Within PBEsol, Co3Al5 (space group Pm) (+2% biaxial strain in the (001) plane) is found to have a mean density of states in a window of roughly ±0.2 eV centred on E_F of 0.693 states/eV per atom, a strain energy of 9.215 meV atom⁻¹ and an average of the two in-plane principal stresses (tension taken as positive) of 5.641 GPa.
Ti3Mo3Al2C4 (space group P3m1) (+2% biaxial strain in the (10-10) plane) was studied in PET-OMat-S (machine-learned potential), where its strain energy equals 11.36 meV atom⁻¹ and its average of the two in-plane principal stresses (tension taken as positive) equals 6.949 GPa.
Within PBE+U, Ag2V3BiO8 (space group P2/c, #13) is found to have a magnetic moment per atom of 0.14 Bohr magnetons per atom.
Within PET-OMAD-S (machine-learned potential), WGeO4 (space group I-4m2) (remark: without LO-TO splitting) is found to have a highest optical phonon frequency at Γ of 598 1/cm.
HfTi2VO8 (space group P2, #3) (+1.6% biaxial strain in the (010) plane) was studied in MACE-MPA-0 (machine-learned potential), where its strain energy equals 5.865 meV atom⁻¹ and its average of the two in-plane principal stresses (tension taken as positive) equals 5.327 GPa.
Within r2SCAN, TiGeSiO6 (space group P2, #3) (-3.6% uniaxial strain along [001]) (remark: doubtful) is found to have an average electron effective mass of 3.57 mₑ.
InGa3PAs3 (space group Pmm2, #25) (-1.5% uniaxial strain along [010]) was studied in HSE03, where its theoretical energy band gap equals 0.82 eV.
Hf2ZrS2Se4 (space group Cm, #8) was studied in PET-MAD-S 1.6+D3(BJ) (machine-learned potential), where its bulk modulus B_0 equals 34 GPa.
Within PBEsol, anatase TiO2 (space group I41/amd) (+1.5% shear strain between [110] and [001]) is found to have an average electronic part of the relative permittivity of 6.716 and a directionally averaged long-wavelength refractive index of 2.591. When unstrained TiO2 (anatase, I41/amd) is measured, the electronic permittivity is 6.25 (at 600 nm) and the refractive index is 2.55 (in air).
Within MACE-MPA-0 (machine-learned potential), cubic SrZrO3 (space group Pm-3m) (at 4.5 GPa) is found to have a bulk modulus B_0 of 175 GPa. Experiment gives SrZrO3 (Pnma) at ambient pressure a bulk modulus of 157 GPa (powder, quoted from McKnight et al. and Knight and Bull).
Within optB88-vdW, Sr2PdAu3Ge4 (space group C222, #21) is found to have a mean density of states in a window of roughly ±0.4 eV centred on E_F of 0.398 states/eV per atom.
Within PBE, InGa3O6 (space group Cm, #8) (+4.5% biaxial strain in the (001) plane, other dimensions held) is found to have an average electron effective mass of 0.17 mₑ.
Within PBE, InAlPAs (space group Pmm2, #25) is found to have a maximum first-shell bond length around indium of 2.634 Å.
HgMnTe2 (space group Cm, #8) (on the lattice of CdMnTe2) was studied in WC, where its maximum site-projected spin moment equals 3.987 μB.
Within PW91, MnFePd6 (space group P4/mmm, #123) (on the lattice of MnFeNi6) is found to have a mean density of states in a window of roughly ±0.2 eV centred on E_F of 0.670 states/eV per atom, a spin polarisation of the electronic states near the Fermi level of -7.33 % and a maximum site-projected spin moment of 3.377 μB.
Within r2SCAN, inverse perovskite Ba3PbO (space group Pm-3m) is found to have a mean atomic volume of 33.7 A^3/atom. When Ba3PbO (Pm-3m) is measured, the volume is 32.54 Å³/atom (diffraction).
Within PBE, InB4Sb5 (space group R3m, #160) is found to have a mean density of states in a window of roughly ±0.2 eV centred on E_F of 0.256 states/eV per atom.
Ga6Al2TeSe7 (space group P3m1) was studied in r2SCAN+D3(BJ), where its average electron effective mass equals 0.46 mₑ.
WVS4 (space group P-6m2) was studied in PBEsol, where its mean density of states in a window of roughly ±0.2 eV centred on E_F equals 0.424 states/eV per atom, its spin polarisation of the electronic states near the Fermi level equals -22.71 % and its maximum site-projected spin moment equals 0.399 μB.
W4S5Se3 (space group Pm) (-0.5% biaxial strain in the (001) plane) was studied in PBE+D3(BJ), where its maximum first-shell bond length around selenium equals 2.527 Å and its out-of-plane strain ε_⊥ for the (001) orientation equals 0.175 %.
Within PBEsol, TaNb4N5 (space group P-6m2) (+1.5% biaxial strain in the (0001) plane) is found to have a theoretical energy band gap of 0.00 eV.
rock-salt HfN (-1.2% biaxial strain in the (001) plane) was studied in WC, where its mean density of states in a window of roughly ±0.2 eV centred on E_F equals 0.292 states/eV per atom and its average v_F equals 11.17 10⁵ m/s.
Within r2SCAN+rVV10, Pb4Sb2S5Te2 (space group R-3m) (-2.4% uniaxial strain along [1-100]) is found to have a mean atomic volume of 27.5 A^3/atom.
Within r2SCAN+D3(BJ), alpha-BeCl2 (+2.4% biaxial strain in the (001) plane) is found to have a harmonic mean of the directional hole effective masses of 3.181 mₑ, a strain energy of 1.455 meV atom⁻¹ and an average of the two in-plane principal stresses (tension taken as positive) of 0.402 GPa.